Formula	Space group	System	expt.	Functional	Remark	Average volume per atom [Å3/atom]
Ag3In2	P-3m1, #164	-	-	MACE-MPA-0 (machine-learned potential)	-	22.1
CuAuSn8	C222	-	-	PET-OMat-S (machine-learned potential)	-	25.6
Cd4SnTe5	R-3m	-	-	LDA	-	27.3
AuSb2U	P4/nmm, #129	+3% biaxial strain in the (001) plane	-	GGA-PBEsol	-	23.5
Cr4Ir4Mn	Imm2, #44	-	-	GGA-PBEsol	not the ground state	12.6
O4TiV	I-4m2, #119	-	-	GGA-PBEsol	-	11.0
AsSbSiZn	I2_12_12_1, #24	-	-	GGA-PBEsol	-	24.1
CdF6Zr	R-3, #148	-	-	r²SCAN	-	19.0
Al2C6Cl10N2S4	P-1, #2	at 1.5 GPa	Al2C6Cl10N2S4 (P-1) at ambient pressure: volume 22.63 Å³/atom (293 K, diffraction)	r2SCAN+D3(BJ)	-	20.0
Ru2Ir9Co	P4/mmm	-1.2% biaxial strain in the (001) plane	-	PET-OMat-S (machine-learned potential)	-	13.9
C2Mg	P4_2/mnm, #136	-	-	GGA-PBEsol	-	12.6
AsGeTa	P4/nmm, #129	-	-	PET-OMat-S (machine-learned potential)	-	17.3